According to PBEsol, GeMn2Ru4Si (space group P4/mmm) has a density of states within about 0.2 eV of the Fermi energy of 0.572 states/eV per atom, a spin polarization ratio near the Fermi energy of 94.24 %, an isotropic shear modulus μ (Hill approximation) of 129.3 GPa, an E_VRH of 333.7 GPa, an elastic tensor component C11 of 453.2 GPa and an elastic tensor component C12 of 144.4 GPa.

According to LDA, CoCuNi2Sn4 (space group P-3m1) has a density of states within about 0.2 eV of the Fermi energy of 0.615 states/eV per atom.

According to PBEsol, TaAu2Cu (space group P4/mmm) has a density of states within about 0.2 eV of the Fermi energy of 0.503 states/eV per atom and a Fermi-surface average of vF of 6.450 10⁵ m/s.

According to r2SCAN, Al7Co (space group Fm-3m) has a density of states within about 0.2 eV of the Fermi energy of 0.470 states/eV per atom.

According to HISS, BaNi2Si (space group P63/mmc) has a density of states within about 0.2 eV of the Fermi energy of 0.566 states/eV per atom.

At the PBEsol level, Mn3CoNi4 (space group P4/mmm) (+3% biaxial strain in the (001) plane) shows a density of states within about 0.2 eV of the Fermi energy of 1.412 states/eV per atom, a spin polarization ratio near the Fermi energy of 9.39 %, a largest atomic spin magnetic moment of 2.012 μ_B and a mean in-plane stress σ∥ (positive = tensile) of 7.135 GPa.

At the r2SCAN level, CoMo5Ti2 (space group Pmmm) shows a density of states within about 0.2 eV of the Fermi energy of 0.698 states/eV per atom, a spin polarization ratio near the Fermi energy of 16.50 % and a largest atomic spin magnetic moment of 1.534 μ_B.

According to mBEEF, Cu5Hg (space group Cmmm) has a density of states within about 0.2 eV of the Fermi energy of 0.279 states/eV per atom.

At the HSE06 level, AgAl5NiRh (space group P3m1) (at a pressure of 2 GPa) shows a density of states within about 0.2 eV of the Fermi energy of 0.174 states/eV per atom.

At the WC level, AsFeHf (space group P-62m) (using the NbFeAs cell parameters) shows a density of states within about 0.2 eV of the Fermi energy of 0.693 states/eV per atom.

According to PBEsol, La5SbBi4 (space group I4/m) (+1% uniaxial strain along [001]) has a density of states within about 0.2 eV of the Fermi energy of 0.147 states/eV per atom, a strain energy of 1.357 meV per atom and a uniaxial stress (+ tensile, − compressive) of 1.244 GPa.

According to PBEsol, Ga2Mo3Ru3 (space group R3m) (+2% isotropic strain within the (0001) plane) has a density of states within about 0.2 eV of the Fermi energy of 0.478 states/eV per atom, a strain energy of 13.72 meV per atom and a mean in-plane stress σ∥ (positive = tensile) of 7.542 GPa.

According to PBEsol, Lu3MoO (space group R-3c) has a density of states within about 0.2 eV of the Fermi energy of 0.541 states/eV per atom.

Experimentally, unstrained Ni3Al (cubic Cu3Au type (L1_2), Pm-3m) has an ordered moment of 0.075 μB (for Ni, magnetisation). According to vdW-DF2, gamma′-Ni3Al (space group Pm-3m) (+1.6% uniaxial strain along [111], other dimensions held) has a density of states within about 0.2 eV of the Fermi energy of 0.966 states/eV per atom, a Fermi-surface average of vF of 2.294 10⁵ m/s, a spin polarization ratio near the Fermi energy of -45.53 %, a largest atomic spin magnetic moment of 0.246 μ_B, a strain energy of 2.548 meV per atom and a uniaxial stress (+ tensile, − compressive) of 4.163 GPa.

According to r²SCAN+rVV10, Ni2Ag2In5Bi (space group P3m1) (+3% biaxial strain in the (0001) plane, other dimensions held) has a density of states within about 0.2 eV of the Fermi energy of 0.462 states/eV per atom, a strain energy of 20.18 meV per atom and a mean in-plane stress σ∥ (positive = tensile) of 4.736 GPa.

At the r2SCAN level, AlNi4U (space group F-43m) shows a density of states within about 0.2 eV of the Fermi energy of 1.235 states/eV per atom.

According to r²SCAN+rVV10, GeIrPd (space group P4/nmm) has a density of states within about 0.2 eV of the Fermi energy of 0.622 states/eV per atom.

According to MS-B86bl, MoNbS6W (space group P3m1) (ε_[11-20] = +1.5%, uniaxial) has a density of states within about 0.2 eV of the Fermi energy of 0.290 states/eV per atom.

At the r2SCAN level, Mn2FeCo (space group Amm2) (+1% biaxial strain in the (001) plane, other dimensions held) shows a density of states within about 0.2 eV of the Fermi energy of 1.292 states/eV per atom, a strain energy of 4.377 meV per atom and a mean in-plane stress σ∥ (positive = tensile) of 6.835 GPa.

At the r²SCAN+D3(BJ) level, BaSr2Ca3 (space group P4/mmm) (+1% biaxial strain in the (100) plane) shows a density of states within about 0.2 eV of the Fermi energy of 1.440 states/eV per atom, a strain energy of 0.184 meV per atom and a mean in-plane stress σ∥ (positive = tensile) of 0.003 GPa.

According to AM05, In4Ni2Pt (space group R-3m) has a density of states within about 0.2 eV of the Fermi energy of 0.570 states/eV per atom.

At the PBEsol level, Ba3ZnAlSn2 (space group Imm2) shows a density of states within about 0.2 eV of the Fermi energy of 0.647 states/eV per atom, an isotropic shear modulus μ (Hill approximation) of 16.80 GPa, an E_VRH of 42.90 GPa, an isotropic Poisson ratio (VRH) of 0.277, a longitudinal wave speed cL in a polycrystal of 3.247 km/s and a vt (polycrystal) of 1.804 km/s.

In experiments on Au2Si2U (tetragonal ThCr2Si2 type, I4/mmm), the ordered moment is 0.9 μB (single crystal, for U, 2 K, single-crystal neutron diffraction with bulk magnetization). According to mBEEF, Au2Si2U (space group P4/nmm) (remark: not the ground state) has a density of states within about 0.2 eV of the Fermi energy of 1.619 states/eV per atom, a spin polarization ratio near the Fermi energy of 81.23 % and a largest atomic spin magnetic moment of 2.560 μ_B.

At the HSE06 level, AsS4Sb2 (space group R-3m) shows a density of states within about 0.2 eV of the Fermi energy of 0.311 states/eV per atom.

According to WC, BaPd2Zn5 (space group Immm) (using the BaPd2Al5 cell parameters) has a density of states within about 0.2 eV of the Fermi energy of 0.454 states/eV per atom.

According to GW (G0W0@PBE), B2 LaMg (space group Pm-3m) has a density of states within about 0.2 eV of the Fermi energy of 0.884 states/eV per atom and a Fermi-surface average of vF of 4.071 10⁵ m/s.

At the HSE06+D3(BJ) level, NbS4W (space group P2/m) shows a density of states within about 0.2 eV of the Fermi energy of 0.352 states/eV per atom.

According to r²SCAN+SOC, Co4Ir2NiRh (space group P4/mmm) has a density of states within about 0.2 eV of the Fermi energy of 0.985 states/eV per atom, a largest atomic spin magnetic moment of 2.015 μ_B and a maximum absolute site-resolved orbital moment m_orb of 0.112 μ_B.

At the rSCAN level, NiPtAl2 (space group P4/mmm) shows a density of states within about 0.2 eV of the Fermi energy of 0.401 states/eV per atom and a Fermi-surface average of vF of 6.869 10⁵ m/s.

According to r²SCAN-L, AuSbSn (space group P3m1) has a density of states within about 0.2 eV of the Fermi energy of 0.478 states/eV per atom and a Fermi-surface average of vF of 10.53 10⁵ m/s.

According to optB88-vdW, B2Ir (space group Pmmn) has a density of states within about 0.2 eV of the Fermi energy of 0.274 states/eV per atom.

According to LDA, CoIrRhV (space group Pmmm) has a density of states within about 0.2 eV of the Fermi energy of 0.627 states/eV per atom and a Fermi-surface average of vF of 4.155 10⁵ m/s.